Calculated properties

NiZrO3 in R-3 | SevenNet-0 (machine-learned potential) | average volume per atom 12 A^3/atom
monoclinic Fe3CoMn2 in C2/m | DFT-PBEsol (remark: doubtful) | average volume per atom 10 A^3/atom
trigonal ScTiGeN in P-3m1 | DFT-HSE06 | average volume per atom 14 A^3/atom
orthorhombic AgNCO in Cmcm | r2SCAN+rVV10 | average volume per atom 14 A^3/atom
Cd2SnGeP3As in Pm | DFT-PBEsol | average volume per atom 25 A^3/atom
orthorhombic MoSi3C4 in Amm2, under 6 GPa | PET-OMAD-S (machine-learned potential) | average volume per atom 11 A^3/atom
Ga3AsSb2 in Cm | DFT-PBEsol | average volume per atom 21 A^3/atom
rhombohedral Si2Ge3 in R3m, under 4.5 GPa | Tersoff (force field) | average volume per atom 21 A^3/atom
rhombohedral CsBrF6 in R-3m | DFT-r2SCAN (remark: doubtful: two programs disagree under PBEsol) | average volume per atom 18 A^3/atom; vs measured: CsBrF6 (R-3): volume 17.48 Å³/atom (diffraction)
monoclinic ZrTiSe4 in P2/m, uniaxial [010] strain of -2% | HSE06+D3(BJ) | average volume per atom 22 A^3/atom; vs measured: unstrained ZrTiSe4 (P2/m): volume 23.13 Å³/atom (diffraction)
Mg2Al2S3Te2 in P-3m1 | MACE-MPA-0+D3(BJ) (machine-learned potential) | average volume per atom 24 A^3/atom
trigonal Sn4GeS4Se6 in P3m1 | MACE-MPA-0+D3(BJ) (machine-learned potential) | average volume per atom 24 A^3/atom
trigonal Pb4Si7C in P3m1 | PET-MAD-S 1.6 (machine-learned potential) | average volume per atom 25 A^3/atom
cubic Mg2ScNbO6 in Fm-3m | LAK | average volume per atom 13 A^3/atom
cubic Cs2TlAlCl6 in Fm-3m | DFT-HSE06 | average volume per atom 32 A^3/atom
tetragonal F in I4/m, under 2 GPa | PET-OMat-S+D3(BJ) (machine-learned potential) | average volume per atom 14 A^3/atom
orthorhombic ZnBe2S2Se in C222 | DFT-PBEsol | average volume per atom 15 A^3/atom
Lu3IrO6 in R-3 | DFT-r2SCAN | average volume per atom 13 A^3/atom
monoclinic Mg3Y4Co2 in P2/m, uniaxial [100] strain of -1.5% | DFT-PBEsol | average volume per atom 23 A^3/atom
ScSb in Pm-3m | DFT-PBEsol | average volume per atom 23 A^3/atom; vs measured: ScSb (Fm-3m): volume 24.87 Å³/atom (diffraction)
cubic ZnCoAl4O8 in F-43m | PET-OMat-S (machine-learned potential) | average volume per atom 10 A^3/atom
rhombohedral In2CO in R-3m | DFT-PBEsol | average volume per atom 15 A^3/atom
tetragonal Fe4Ni in I4/m | DFT-PBEsol | average volume per atom 11 A^3/atom
hexagonal Ti4NiGaN2 in P-6m2, uniaxial [1-100] strain of -1% | DFT-r2SCAN | average volume per atom 12 A^3/atom